| Formula | Symmetry | Case | Functional | Result | measured |
|---|---|---|---|---|---|
| Ir3Sn7 | Im-3m | - | r2SCAN | atomic volume 21.0 A^3/atom | volume 20.45 Å³/atom (diffraction) |
| O4PbZr | Pnc2 | - | r2SCAN | net magnetic moment μ 0.00 μ_B/atom | - |
| BSi2V5 | I4/mcm | - | r2SCAN | theoretical density 5.61 g cm⁻³; ΔE vs. competing phases 61 meV/atom; cohesive energy 5.49 eV per atom; DOS at the Fermi level 0.60 per eV per atom | - |
| 10H-SiC | P3m1 | Cu on Si's site | r²SCAN, against HSE06's band edges | donor ionization energy ΔE_D from the conduction band edge 2.43 eV; acceptor level above the VBM 1.45 eV; deepest defect level measured from the nearest band edge 1.45 eV | - |
| N3PbZr4 | P63/mmc | - | r2SCAN | theoretical density 8.55 g cm⁻³; cohesive energy 6.51 eV per atom; DOS at the Fermi level 0.337 per eV per atom | - |
| rhombohedral Bi2Te3 | - | NSP calculation | r²SCAN+D4 | calculated smallest direct band-gap energy E_g,dir 0.76 eV | Bi2Te3 (R-3m): smallest direct gap 0.18 eV |
| Mg3O6Te | R3 | (0001) face | r2SCAN | surface energy per unit area 1.05 J/m2 | - |
| ordered Ga0.5Al1.5O3 | R-3 | Cu at an interstitial site | r2SCAN | change in total cell magnetisation on addition of one copper atom 0.00 Bohr magnetons | - |
| Cr2Na2O7 | P-1 | - | r2SCAN | calculated band gap 2.88 eV | - |
| MgV4Ru5 | P4/mmm | (001) surface | r2SCAN | work function 3.44 eV | - |
| AlSiZr4 | I422 | (101) face | BEEF-vdW, on RPBE's structures | BEEF-vdW-computed energy of adsorption for CO -2.89 eV | - |
| MgCd2Se3 | Cmc21 | (310) surface | r2SCAN | surface energy per unit area 0.38 J/m2 | - |